DFT results

With hybrid DFT (HSE06), we obtain for Co2RhMgC (No. 123) a theoretical band gap of 0.00 eV.
Calculations on InCs2Br4Cl (No. 107) with DFT (PBEsol) yield a volume of 38.8 Å³ per atom.
Calculations on Fe2NiB2 (P4/mbm) with DFT (r2SCAN) (remark: doubtful) yield an energy of formation of -0.23 eV per atom.
Calculations on Sc2Si4O11 (P-1) (+0.8% uniaxial strain along [100]) with rev-vdW-DF2 yield a volume of 14.7 Å³ per atom.
Calculations on RhIr2Se8 (No. 2) with DFT (PBEsol) yield a density of states within about 0.4 eV of the Fermi level of 0.352 states/eV per atom.
With rev-vdW-DF2, we obtain for CrO2Cl2 (No. 4) (under an applied pressure of 0.5 GPa) a volume of 20.1 Å³ per atom.
Calculations on InScY2N4 (No. 47) with hybrid DFT (HSE06) yield a theoretical band gap of 1.75 eV.
With AK13, we obtain for Al3InAs3Sb (No. 38) a mean electron mass of 0.16 electron masses.
Calculations on FeNi9Cu2 (P4/mmm) with PBEsol+DMFT yield a theoretical band gap of 0.00 eV.
Calculations on H4Hg2N2BrCl (No. 25) (+2.4% (001) biaxial strain, out-of-plane dimension fixed) with PET-OMAD-S (machine-learned potential) yield an energy relative to the unstrained cell of 4.035 meV/atom and a mean in-plane stress, positive in tension of 1.645 GPa.
Calculations on Ni3Pt2Rh3Fe8 (No. 38) (fixed Fe8Co3Pt2Ni3 cell) with DFT (PBEsol) yield a net moment of 1.45 μB per atom.
With SevenNet-0 (machine-learned potential), we obtain for Co4FeZr (No. 216) a longitudinal speed of sound in a polycrystal of 5.617 km/s, a transverse speed of sound in a polycrystal of 2.408 km/s and an elastic Debye temperature of 346.7 K.
With DFT (r2SCAN), we obtain for Pr2O2Se (No. 164) a volume of 19.5 Å³ per atom. Experiment gives it a volume of 19.66 Å³/atom (diffraction).
With PET-OMat-S (machine-learned potential), we obtain for Ta5Zr3N6 (No. 12) a bulk modulus of 246 GPa.
With mBEEF, we obtain for LaNiO2 (P4/mmm) (remark: doubtful) a net moment of 0.24 μB per atom.
With DFT (LDA), we obtain for CoPt (P-3m1) (+1% biaxial strain in the (0001) plane, other dimensions held) (remark: doubtful) a magnetocrystalline anisotropy (positive for an easy axis) of 0.019 meV/atom and a magnetocrystalline anisotropy per volume (positive for an easy axis) of 0.232 MJ/m³. In experiments on unstrained CoPt (L1_0), the magnetic anisotropy constant is 4.9 MJ/m³ (uniaxial Ku).
With PET-OMat-S (machine-learned potential), we obtain for RuNiGe2 (No. 11) a volume of 14.1 Å³ per atom.
With revTPSS, we obtain for Zr6CN5 (No. 12) (ε_[010] = -1%, uniaxial) a density of states within about 0.4 eV of the Fermi level of 0.283 states/eV per atom.
Calculations on Ir6NbTi5 (No. 71) (fixed Ti5NbCo6 cell) with DFT (r2SCAN) yield a density of states within about 0.4 eV of the Fermi level of 0.499 states/eV per atom, a shear modulus (Hill average) of 161.0 GPa, a Young's modulus (Hill average) of 432.1 GPa, a Poisson's ratio (Hill average) of 0.342, a longitudinal speed of sound in a polycrystal of 6.490 km/s and a transverse speed of sound in a polycrystal of 3.181 km/s.
Calculations on Nb2IrAl5 (C2/m) with hybrid DFT (HSE06) yield an elastic Debye temperature of 363.6 K.
With CHGNet 0.3.0 (machine-learned potential), we obtain for CrK3O4 (No. 121) a volume of 19.2 Å³ per atom.
With DFT (r2SCAN), we obtain for TaMnNi2O6 (No. 146) a spin polarisation near the Fermi level of 100 % and a largest spin moment on one atom of 3.532 μB.
Calculations on ordered WS1.75Te0.25 (No. 156) with GFN1-xTB (tight binding) yield an elastic constant C33 of 101.8 GPa, an elastic constant C44 of 16.58 GPa and a Poisson's ratio (Hill average) of 0.236.
With hybrid DFT (HSE06), we obtain for NbTiLaO6 (No. 163) a volume of 13.4 Å³ per atom.